Compound  Symmetry  Theory  Bulk modulus K [GPa]  observed
W5TcAs12  P1, triclinic  r2SCAN meta-GGA  157  -
AgBiI4  P2/c, monoclinic  r2SCAN+D4  14  -
CsTa4Te6  P-1  r2SCAN+rVV10  29  -
layered LiCrO2  -  r2SCAN+U  138  bulk modulus 161 GPa (powder, 300 K, synchrotron X-ray diffraction in a diamond anvil cell with neon)
Ba3SnSeS3  R3m, rhombohedral  r2SCAN meta-GGA  34  -
RbAsS6  P21/m, monoclinic  r2SCAN+rVV10  11  -
CsRbLa2Th2Ti2O12  P1  r2SCAN meta-GGA  129  -
Fe2Al3Si  Fd-3m  r2SCAN meta-GGA  135  -
TaNi2Te2  Pnma, orthorhombic  r2SCAN meta-GGA  36  -
NiAu2F12  R-3, rhombohedral  r2SCAN+rVV10  29  -
KNa3SiO4  P-1, triclinic  r2SCAN meta-GGA  58  -
LiSr7Ir16O48  P31m, trigonal  r2SCAN meta-GGA  91  -